zinc-blende HgO by PBE+D4 -> ΔE_f -0.21 eV atom⁻¹ [measured: HgO (montroydite (red, orthorhombic), Pnma): formation enthalpy = -90.83 kJ/mol (298.15 K)]
AgCuAl (space group R3m) by PET-OMAD-S (machine-learned potential) -> mean atomic volume 14.5 Å³/atom
TaSiC2 (space group P-4m2, tetragonal) by PET-OMat-S (machine-learned potential) -> wavenumber of the lowest-lying optical phonon at the Brillouin zone centre (negative if imaginary) 203.0 1/cm
Li2LaGa (space group Fm-3m) by RPBE+D3 -> ΔE_f -0.38 eV atom⁻¹
Sb (space group P6_3/mmc, hexagonal) by DFT (PBEsol) -> mean atomic volume 28.7 Å³/atom [measured: volume = 25.11 Å³/atom (diffraction)]
BaSrZrNbO6 (space group P4mm, tetragonal), biaxially strained by +2.4% in the (100) plane, cell otherwise fixed by DFT (PBE) -> mean nearest-neighbour (NN) spacing 2.255 angstrom, smallest first-neighbour distance of strontium 2.920 angstrom, distance from Sr to its farthest first-shell neighbor 2.971 angstrom
theta-Al2O3 (space group C2/m), +1.5% shear strain between [010] and [100] by DFT (PBEsol) -> reciprocal of the direction-averaged inverse hole effective mass 3.972 m₀
Sc2InGaO6 (space group P-3m1) by DFT (PBEsol) -> mean atomic volume 12.1 Å³/atom